DFT results

crystal	space group	case	functional	calculated energy band gap [eV]	experiment
AlInGa4N6	Cmm2, No. 35	-	rVV10	0.66	-
ordered Sc0.8Al0.2N	Immm, No. 71	(010) facet, 8.9-Å-thick slab	r²SCAN	0.77	-
B1 SrO	-	(110) facet, 5.4-Å-thick slab	r²SCAN	1.49	bulk SrO (Fm-3m): band gap = 5.7 eV
BaAg2SnS4	I222, No. 23	(001) facet, 4.2-Å-thick slab	HSE06@PBE	3.02	bulk BaAg2SnS4 (I222): band gap = 1.77 eV (powder, UV-Vis-NIR diffuse reflectance)
ordered Mg0.2Hg0.8Te	I-4m2, No. 119	(100) facet, 9.2-Å-thick slab	GGA-PBEsol	0.78	-
MgPbF4	P4/mmm, No. 123	-	HSE06@PBE	5.02	-
Co2MnWP2	Pmn21	-	GGA-PBE	0.00	-
Sb2S3	P-3m1	sheet, 1 layer	HSE06@PBE	1.20	bulk Sb2S3 (antimonite, Pnma): band gap = 1.7 eV
InAl2P2As	Imm2	(100) surface, 6.0 Å film	HSE06@PBE	1.12	-
monoclinic NaOH	-	(010) facet, 6.7-Å-thick slab	HSE06@PBE	4.27	-
ordered LiGa0.5Al0.5O2	C2/m, No. 12	(010) facet, 5.7-Å-thick slab	revPBE+D3(BJ)	2.87	-
Zn2NCl	Pna21	-	GGA-PBEsol	2.09	band gap = 3.21 eV